Calculated properties

MS-PBEl run on Ni3 Pd1 Zn8 [#221] finished: cell volume per atom = 15.3 Å^3/atom
BEEF-vdW run on Cl1 H1 Lu1 [#166] finished: cell volume per atom = 18.1 Å^3/atom
HSE06 run on Pb2HfTiO6 [Imm2], at 12 GPa finished: cell volume per atom = 13.0 Å^3/atom
PET-OMAD-S (machine-learned potential) run on K2Li2SSe [P4mm] finished: cell volume per atom = 22.4 Å^3/atom
HSE06 run on epsilon-Au₃In, (001) in-plane biaxial strain of -1.5% finished: cell volume per atom = 18.2 Å^3/atom [observed: unstrained Au3In (Pmmn): volume = 17.98 Å³/atom (diffraction)]
LDA run on cotunnite-type CaH₂ [#62] finished: cell volume per atom = 11.0 Å^3/atom [observed: volume = 12.23 Å³/atom (293 K, diffraction)]
HSE12s run on GeS2 [Fdd2], +0.8% uniaxial strain along [010] finished: cell volume per atom = 28.8 Å^3/atom [observed: unstrained GeS2 (Fdd2): volume = 24.82 Å³/atom (diffraction)]
r2SCAN+SOC run on Ga3 Ge1 Mg6 Si2 [#5], (001) in-plane biaxial strain of -2.4% finished: cell volume per atom = 18.8 Å^3/atom
PBEsol run on A15 Nb₃Au finished: cell volume per atom = 17.3 Å^3/atom [observed: volume = 17.56 Å³/atom (diffraction)]
PET-OMAD-S (machine-learned potential) run on In1 Rh1 [#166] finished: cell volume per atom = 16.2 Å^3/atom [observed: In1 Rh1 (Pm-3m): volume = 16.32 Å³/atom (diffraction)]
r2SCAN+D3(BJ) run on Be1 S4 Zn3 [#215] finished: cell volume per atom = 17.9 Å^3/atom
optB88-vdW run on Pb4 Se3 Sn1 Te2 [#160] finished: cell volume per atom = 32.7 Å^3/atom
r²SCAN run on Ni2 Si2 Ta1 [#139] finished: cell volume per atom = 12.7 Å^3/atom
HSE06 run on AgAuCuNbTe4 [P222] finished: cell volume per atom = 30.7 Å^3/atom
PBEsol run on VIrGa [I4mm] finished: cell volume per atom = 13.6 Å^3/atom
PBEsol run on Rb1 Se4 Te1 Tl1 [#8] finished: cell volume per atom = 29.6 Å^3/atom
PBEsol run on Cs1 K1 Mg4 P4 Rb2 [#107], (100) in-plane biaxial strain of +1% finished: cell volume per atom = 26.8 Å^3/atom
r²SCAN run on Al2 As3 Ga2 P1 [#42] finished: cell volume per atom = 22.2 Å^3/atom
LDA run on Sn1 Ti2 [#139] finished: cell volume per atom = 17.2 Å^3/atom [observed: Sn1 Ti2 (P63/mmc): volume = 17.81 Å³/atom (diffraction)]
WC run on Hf1 Zn1 [#123] finished: cell volume per atom = 17.2 Å^3/atom
SG4 run on Au2 Sr1 Y1 Zn2 [#12] finished: cell volume per atom = 22.3 Å^3/atom
PET-OMAD-S (machine-learned potential) run on C2 Na1 Pd1 Rb1 [#156] finished: cell volume per atom = 22.8 Å^3/atom
r²SCAN run on ScGa2AlN4 [P3m1], -1.5% biaxial strain in the (0001) plane finished: cell volume per atom = 11.7 Å^3/atom
HSE06 run on Cd2 Mg2 Na1 P3 [#166] finished: cell volume per atom = 22.2 Å^3/atom
r²SCAN run on Ga1 O4 V1 [#216] finished: cell volume per atom = 22.2 Å^3/atom
PBEsol run on Au2 Cu1 Te4 V1 [#111] (remark: doubtful: two programs disagree under PBEsol) finished: cell volume per atom = 27.5 Å^3/atom
LDA run on Ni5Al3 [Im-3m] finished: cell volume per atom = 11.0 Å^3/atom
PBEsol run on Al1 Li1 Se4 Zn2 [#121] finished: cell volume per atom = 22.5 Å^3/atom
PBEsol run on ZrAuAl [P63/mmc], +1.5% uniaxial strain along [11-20] finished: cell volume per atom = 18.0 Å^3/atom
HSE06 run on monoclinic WP₂ finished: cell volume per atom = 14.4 Å^3/atom [observed: volume = 14.60 Å³/atom (diffraction)]
PBEsol run on LiGaO2 [I-42d] finished: cell volume per atom = 10.8 Å^3/atom [observed: LiGaO2 (Pna21): volume = 10.75 Å³/atom (diffraction)]
PET-OMat-S (machine-learned potential) run on Au1 Cu4 Zr1 [#216] finished: cell volume per atom = 14.1 Å^3/atom